Within PET-OMat-S (machine-learned potential), BAlAs2 (P3m1, #156) is found to have an atomic volume of 18.7 Å^3/atom.

SnSiO4 (P-42_1m, #113) was studied in r²SCAN, where its ΔEf equals -2.29 eV/atom.

Within r²SCAN, AlYO3 (R-3c, #167) (remark: doubtful: it includes the strain energy of another functional's geometry) is found to have a ΔEf of -3.60 eV/atom. Experiment gives AlYO3 (perovskite, Pnma) a formation enthalpy of -1813.4 kJ/mol (298 K).

Within r²SCAN, a sheet of MoS2 (two layers, parallel, S over Mo) (remark: doubtful) is found to have an ionization potential (IP) of 5.60 eV.

Within rev-vdW-DF2, an atomically thin sheet of iron(II) bromide (FeBr2) (bilayer, parallel stacking, Br above subsurface Br) is found to have an a of 3.671 Å, a mean nearest-neighbor separation of 2.602 Å, an out-of-plane distance between the outermost atoms of 9.267 Å and a distance between the centres of the two layers of 6.246 Å.

SnSi2GeO8 (P-4m2) (1 + 1 superlattice) was studied in PBEsol, where its atomic volume equals 20.6 Å^3/atom.

Within PBE+D3(BJ), an atomically thin sheet of Sb2SeTe2 is found to have a ΔEf of -0.07 eV/atom.

Ga4PAsBiSb (Cm, #8) (superlattice period 2 + 2) was studied in PET-OMat-S (machine-learned potential), where its atomic volume equals 26.9 Å^3/atom.

HfScN2 (P4/mmm, #123) (superlattice period 1 + 1) was studied in WC, where its N(E) within ~0.4 eV of EF equals 0.206 states/eV per atom.

Cd2ZnHgSe2Te2 (Pm) (1 + 1 superlattice) was studied in PET-MAD-S 1.6 (machine-learned potential), where its GH equals 15.88 GPa, its Hill-averaged Young's modulus equals 42.57 GPa, its Poisson's ratio (Voigt–Reuss–Hill average) equals 0.340, its isotropic aggregate VP equals 3.259 km/s, its speed of sound (shear waves, polycrystal) equals 1.605 km/s and its Debye temperature from elastic wave velocities equals 171.8 K.

yttrium nickelate (YNiO3) (P6_3/mmc, #194) was studied in LDA, where its ΔEf equals -2.43 eV/atom.

Within PBE, Ni6FePt (R-3m, #166) (superlattice period 2 + 2) is found to have a ρ of 10.72 g cm⁻³, a mean nearest-neighbor separation of 2.498 Å, an a of 5.101 Å, a lattice parameter c of 24.88 Å, a mean interatomic distance between iron and its 12 nearest neighbouring atoms of 2.521 Å and a mean interatomic distance between platinum and its 12 nearest neighbouring atoms of 2.573 Å.

Within PBEsol, Mg2SeS (P4/nmm, #129) (superlattice period 2 + 2) is found to have a computed band-gap energy of 2.18 eV.

An atomically thin sheet of PtNiSe2 (two monolayers stacked with a 180° twist, selenium above platinum) was studied in PBE+D3(BJ), where its a equals 3.636 Å, its mean nearest-neighbor separation equals 2.372 Å, its out-of-plane distance between the outermost atoms equals 10.06 Å and its distance between the centres of the two layers equals 6.381 Å.

A sheet of GeSSe (two layers, turned 180°, S over Ge) was studied in PBE+D3(BJ), where its interlayer binding energy of the bilayer equals 0.354 J/m^2.

An atomically thin sheet of NbSSe (two monolayers stacked with a 180° twist, selenium above sulfur) was studied in LDA (remark: doubtful), where its WF equals 6.08 eV.

Within HSEsol, WVO4 (Pnc2, #30) is found to have a computed band-gap energy of 0.00 eV.

Within PBE, HfCrN2 (P-3m1, #164) is found to have a net spin moment of 0.60 μB per atom.

Zr2TaTiSi4 (Pm) (2 + 2 superlattice) was studied in r²SCAN, where its N(E) within ~0.4 eV of EF equals 0.383 states/eV per atom.

Within PBEsol, Mg2ZnCdO4 (P-4m2) (2 + 2 superlattice) is found to have a computed band-gap energy of 1.24 eV.

NbW2CrAsP (Pm) (2 + 2 superlattice) was studied in r²SCAN, where its computed band-gap energy equals 0.00 eV.

Within PET-OMAD-S (machine-learned potential), hcp lithium is found to have an atomic volume of 20.3 Å^3/atom. In the lab, it shows a volume of 21.34 Å³/atom (78 K, diffraction).

Within r²SCAN, Cd2Zn2S3Te (Pmm2, #25) (remark: doubtful: it includes the strain energy of another functional's geometry) is found to have a ΔEf of -0.75 eV/atom.

Na2Sb2S3Te (Cm, #8) was studied in MS2, where its effective mass of electrons equals 0.24 m_0.